Simulation summary

TiWO5 in Pmn2_1 | PBEsol | ΔHf: -2.52 eV/atom
Ge2BiSbTe5 in P1, P1 order with 56% unlike pairs | HSE06 | theoretical energy gap: 0.45 eV
ordered Ge0.5Si0.5O2 in Imm2 | SevenNet-0+D3(BJ) (machine-learned potential) | relative energy E_rel (reference: P-421m ordering): 4.042 meV atom⁻¹
NaLi2F3 in Immm, external pressure of 4.5 GPa | PET-OMat-S (machine-learned potential) | volume: 9.4 Å³ per atom
thallium chloride in Cmcm | PBE | total energy with respect to the CsCl structure type: -29.82 meV atom⁻¹
Sn5C3Ge2 in R3m | PET-OMat-S (machine-learned potential) | elastic constant C11: 104.9 GPa | elastic constant C12: 36.32 GPa | elastic constant C13: 9.07 GPa | elastic constant C33: 53.76 GPa | elastic constant C44: -5.16 GPa
zirconium disulfide, 2D form, in-plane εxx = εyy = +1.5% | GFN1-xTB (tight binding) | lowest optical phonon frequency at Γ (imaginary shown as negative): 151.2 1/cm
yttrium orthoaluminate in R32, -1% equibiaxial strain in (0001) | PBEsol | volume: 11.2 Å³ per atom; vs observed: unstrained YAlO3 (P63/mmc): volume = 12.34 Å³/atom (diffraction)
Al3B5P8 in Pmm2 | HSE06 | theoretical energy gap: 1.24 eV
Mg2GeSiO6 in R3 | rigid-ion Morse (force field) | Hill-averaged shear modulus GH: 88.37 GPa | Hill-averaged Young's modulus: 230.2 GPa | elastic constant C11: 382.4 GPa | elastic constant C12: 158.6 GPa | elastic constant C13: 88.77 GPa | elastic constant C33: 327.3 GPa
Cu4SiCO6 in C2 | PBE | electron band mass: 0.96 m0
baddeleyite-type NbNO in P2_1/c, -1.5% equibiaxial strain in (001) | PBEsol | electron band mass: 0.82 m0
SnPbSSe in Pm, uniaxial [010] strain of -2.25% | rev-vdW-DF2 (remark: doubtful: the k-points may have missed a band edge, or a crossing of bands) | hole effective mass (harmonic mean over directions): 0.487 m0
ordered Ge0.2Si0.8C in I-4m2 | GFN1-xTB (tight binding) | Debye temperature derived from elastic moduli: 890.6 K
HfSSe in P2_1/m, uniaxial [001] strain of -0.8% | HSE06 | theoretical smallest valence-to-conduction band gap at the same k-point: 1.426 eV
Pb4SSe2Te in C2/m, uniaxial strain ∥ [010]: +2%, transverse dimensions constant | PBEsol (remark: doubtful: the gap is so narrow that the bands may be inverted) | hole effective mass (harmonic mean over directions): 0.118 m0
RuSn2 in I4/mcm | WC | N(E) within ~0.2 eV of EF: 0.665 states/eV per atom
ordered Sn0.5Si0.5Sb in P4/mmm | MACE-MPA-0 (machine-learned potential) | ΔHf: 0.32 eV/atom
Cd4ZnSeS4 in Cm, uniaxial [010] strain of -2.4% | BLYP | E_strain: 2.659 meV atom⁻¹ | applied uniaxial stress (σ > 0 for tension): -1.366 GPa
PbZnSSe in P3m1 | r²SCAN+D3(BJ) | hole effective mass (harmonic mean over directions): 0.341 m0
lithium zinc phosphide in F-43m, at the lattice parameters of LiZnAs | LDA | bulk modulus: 47 GPa
CrVN2 in I4mm | PBEsol | density: 5.433 g cm⁻³ | average nearest-neighbor distance: 1.919 angstrom | lattice parameter a: 2.664 angstrom | cell parameter along the c axis: 11.28 angstrom | mean bond length between the V site and its 5 nearest neighbours: 1.992 angstrom
Cr3Te in Fm-3m | PBE (remark: doubtful) | total magnetic moment per atom: 0.00 μ_B/atom
Ir3Co3Al2 in P-6m2 | r²SCAN (remark: doubtful: it includes the strain energy of another functional's geometry) | ΔHf: -0.26 eV/atom